First-principles data

Compound  Space group  System  expt.  Functional  Remark  Result
BaCaMg4As4  Cmmm  -  -  LDA  doubtful: it includes the strain energy of another functional's geometry  E_f -0.89 eV atom⁻¹
ordered Hf0.25Zr0.75P  P-3m1, trigonal  +3.38% shear strain between [11-20] and [1-100]  -  PET-MAD-S 1.6 (machine-learned potential)  -  energy relative to the unstrained structure 3.806 meV/atom; τ_shear 2.038 GPa
WNiSr2O6  I4/m, tetragonal  -1% uniaxial strain along [001]  WNiSr2O6 (tetragonal double perovskite, I4/m): density 6.97 g/cm³ (powder, nanostructure, 292 K, X-ray density, nanocrystalline, 49 nm crystallites, XRD Rietveld refinement); unstrained WNiSr2O6 (I4/m): a = 5.56, c = 7.917 Å (300 K, neutron powder diffraction)  r²SCAN  -  lattice constant a 5.573 Å; c-axis length 7.880 Å; crystallographic density D_x 6.972 g/cm³; average distance from each atom to its closest neighbor 2.070 Å; shortest center-to-vertex distance in the O coordination polyhedron 1.917 Å; d_max from O to its first coordination shell 2.049 Å
MnSrBaO4  I4mm, tetragonal  -  -  HISS  -  computed VBM–CBM gap 2.74 eV
Sn2PbBaO6  Amm2, orthorhombic  -  -  r²SCAN  -  electron effective mass 0.28 m0
Ag2TeCl6  R-3, rhombohedral  R-3 order with 67% unlike pairs  -  rev-vdW-DF2  -  mean atomic volume 25.4 Å³/atom
Al2Ba2O5  P4/mmm, tetragonal  at 20 GPa  -  MACE-MPA-0 (machine-learned potential)  -  mean atomic volume 12.2 Å³/atom
Cr2N  Pbcn, orthorhombic  -  Cr2N (hexagonal, P-31m): Young's modulus 313.8 GPa  r²SCAN  -  density of states within about 0.4 eV of the Fermi energy 1.079 states/eV per atom; Voigt–Reuss–Hill shear modulus 129.3 GPa; Hill-averaged Young's modulus 339.2 GPa; Poisson's ratio (Voigt–Reuss–Hill average) 0.312; v_L (polycrystal) 8.268 km s⁻¹; transverse wave speed c_T in a polycrystalline solid 4.320 km s⁻¹
Ti2Au2C  R-3m  -  -  MS2  -  mean atomic volume 14.4 Å³/atom
InCo2Y2  P4/mbm, tetragonal  -  -  LDA  -  computed VBM–CBM gap 0.00 eV
ScYN2  C2, monoclinic  -  -  MACE-MPA-0+D3(BJ) (machine-learned potential)  -  mean atomic volume 12.9 Å³/atom
C12H4N2Se2  P-1, triclinic  -  -  LDA  doubtful  orientationally averaged effective hole mass (harmonic average) 3.120 m0
C12H12S4  P21/c, monoclinic  at 4 GPa  -  rVV10  without LO-TO splitting  highest optical phonon frequency at Γ 3056 1/cm
CeNa2N2  P-3m1, trigonal  -  -  TM  doubtful: the cell isn't fully relaxed  mean atomic volume 15.1 Å³/atom
Sc3AsS3  P21/m, monoclinic  -  -  PBEsol  -  mean atomic volume 19.8 Å³/atom
Al8Pt2Rh3Ir3  Fmm2, orthorhombic  Fmm2 order with 71% unlike pairs  -  r²SCAN  -  mean atomic volume 13.6 Å³/atom
AlGaZn2La  Imm2, orthorhombic  at 2 GPa  -  PBEsol  -  mean atomic volume 18.7 Å³/atom
MnFe  Cmmm  -2.4% biaxial strain in the (010) plane  -  MEAM (force field)  -  energy relative to the unstrained structure 6.537 meV/atom; average in-plane stress (tensile positive) -3.873 GPa
Na2AuGaF6  C2/m  -1% biaxial strain in the (100) plane  -  HSE06  -  computed direct band gap 4.720 eV; energy relative to the unstrained structure 0.789 meV/atom; average in-plane stress (tensile positive) -0.533 GPa
Be2Si2P3As  Fmm2, orthorhombic  P1 order with 67% unlike pairs  -  PET-OMat-S+D3(BJ) (machine-learned potential)  -  relative energy vs. C2 ordering 4.481 meV/atom
Ti2ZrS3Se3  Cm, monoclinic  -  -  r2SCAN+D3(BJ)  -  mean atomic volume 21.8 Å³/atom
Al4NAs3  Amm2, orthorhombic  -  -  r2SCAN+D4  -  E_f -0.59 eV atom⁻¹
Co6FeNi  Cmmm, orthorhombic  -  -  PBEsol  -  softest optical mode frequency at q = 0 (negative if unstable) 125.7 1/cm
6R-TaSe2  -  +0.5% biaxial strain in the (0001) plane  -  HSE06+D3(BJ)  -  density of states within about 0.2 eV of the Fermi energy 0.486 states/eV per atom
Al3Ga3InAs7  R3m, rhombohedral  -  -  r²SCAN  -  mean atomic volume 23.6 Å³/atom
Al6CuCoPt4  I4/mmm, tetragonal  -1% biaxial strain in the (001) plane  -  r²SCAN  -  density of states within about 0.4 eV of the Fermi energy 0.339 states/eV per atom; energy relative to the unstrained structure 0.992 meV/atom; average in-plane stress (tensile positive) -1.260 GPa
CrFeH  Pmma  -0.75% biaxial strain in the (100) plane  -  PBEsol  -  computed VBM–CBM gap 0.00 eV
Zn2SrO3  Immm, orthorhombic  -  -  HSE06  -  computed direct band gap 3.643 eV
MoSr3O6  P21/c, monoclinic  -2% biaxial strain in the (100) plane  -  r²SCAN  -  energy relative to the unstrained structure 5.681 meV/atom; average in-plane stress (tensile positive) -2.847 GPa
V4Pd  Fmmm  at 4 GPa  -  r²SCAN  -  d_max from V to its first coordination shell 3.077 Å; (V − V_0)/V_0 -1.912 %
LaCa3Te4  Cmmm, orthorhombic  -  -  HSE06  doubtful: it includes the strain energy of another functional's geometry  E_f -1.80 eV atom⁻¹
C14H12F12I2N2  P-1, triclinic  -  -  r2SCAN+D3(BJ)  doubtful  electron effective mass 5.80 m0